Computed values

AgRuF6 (P-31c); DFT-PBEsol; atomic volume: 15.0 Å³ per atom
In4YLa3 (P4/mmm), uniaxial strain ∥ [100]: +1.5%; DFT-PBEsol; atomic volume: 28.5 Å³ per atom
W2TiTa (Pm-3m); PET-OMat-S (machine-learned potential); atomic volume: 16.6 Å³ per atom
NaKSe (P4/nmm); MACE-MPA-0 (machine-learned potential); atomic volume: 29.5 Å³ per atom; vs measured: NaKSe (Pnma): volume = 28.00 Å³/atom (diffraction)
Al5Pt2Ti (I4/mmm), uniaxial strain ∥ [100]: +2.4%; DFT-PBEsol; atomic volume: 15.2 Å³ per atom
La2Al2Ge (Cmcm); MACE-MPA-0 (machine-learned potential); atomic volume: 25.5 Å³ per atom
InLaAu2Zn2 (C2/m); hybrid DFT (HSE06); atomic volume: 21.2 Å³ per atom
ZnIr2Mn (P4/mmm); vdW-DF-cx (remark: not the ground state); atomic volume: 13.1 Å³ per atom
CaAg6Ge2 (P4/mmm), -1% biaxial strain in the (001) plane; hybrid DFT (HSE06); atomic volume: 19.3 Å³ per atom
Cu3AsS4 (P-43m); MACE-MPA-0 (machine-learned potential); atomic volume: 18.7 Å³ per atom; vs measured: Cu3AsS4 (Pmn21): volume = 18.27 Å³/atom (diffraction)
SnY4Mg3 (R-3m), uniaxial strain ∥ [11-20]: -1.6%; DFT-PBEsol; atomic volume: 25.7 Å³ per atom
C14H16Cl2N2O6 (P-1), pressurized to 1 GPa; HSE06+D3; atomic volume: 9.1 Å³ per atom; vs measured: C14H16Cl2N2O6 (P-1) at ambient pressure: volume = 9.91 Å³/atom (180 K, diffraction)
Cd3S2Te (P63mc); DFT (r2SCAN); atomic volume: 28.5 Å³ per atom
Al5RhCo2Ir2 (C2/m); PET-OMat-S (machine-learned potential); atomic volume: 12.9 Å³ per atom
Zn2SiO4-V (Imma); DFT-PBEsol; atomic volume: 9.9 Å³ per atom; vs measured: volume = 9.90 Å³/atom (diffraction)
In2Se3 (R-3m), at 2 GPa; DFT-PBEsol; atomic volume: 23.1 Å³ per atom; vs measured: In2Se3 (R-3m) at ambient pressure: volume = 27.85 Å³/atom (diffraction)
ZrCaN2 (I41/amd); PET-MAD-S 1.6 (machine-learned potential); atomic volume: 13.2 Å³ per atom
Al3NiCo4 (P4mm); DFT (r2SCAN); atomic volume: 11.8 Å³ per atom
SnGa2CdAs4 (I-42m); PET-OMat-S+D3(BJ) (machine-learned potential); atomic volume: 25.6 Å³ per atom
CoNb (Pm-3m); MS1; atomic volume: 14.6 Å³ per atom
AlBrI2 (P-1), at 4 GPa; rev-vdW-DF2; atomic volume: 30.7 Å³ per atom
CaLaGaSn (Amm2); DFT (r2SCAN); atomic volume: 29.4 Å³ per atom
Au2CuSn (Fm-3m), at 4 GPa; DFT-PBEsol; atomic volume: 16.8 Å³ per atom
Sn3Sr2O8 (C2/m); hybrid DFT (HSE06); atomic volume: 15.0 Å³ per atom
ZnTe (zinc telluride) (Pnma), pressurized to 2 GPa; DFT-PBEsol; atomic volume: 26.3 Å³ per atom; vs measured: ZnTe (F-43m) at ambient pressure: volume = 28.08 Å³/atom (diffraction)
hexagonal cadmium telluride; WC; atomic volume: 33.9 Å³ per atom; vs measured: CdTe (F-43m): volume = 34.01 Å³/atom (diffraction)
rock-salt magnesium selenide (Fm-3m), pressurized to 2 GPa; DFT (r2SCAN); atomic volume: 19.8 Å³ per atom
AlInLi2SSe3 (P1); hybrid DFT (HSE06); atomic volume: 23.7 Å³ per atom
Mg2PdK2Cl8 (C2/m); DFT (r2SCAN); atomic volume: 24.9 Å³ per atom
Cu3Ti-type SnCu3; DFT-PBEsol; atomic volume: 13.9 Å³ per atom; vs measured: volume = 14.05 Å³/atom (diffraction)
GaBSb2 (R3m); DFT-PBEsol; atomic volume: 22.9 Å³ per atom
Sb2Ga2SSe5 (Cm); rev-vdW-DF2; atomic volume: 24.6 Å³ per atom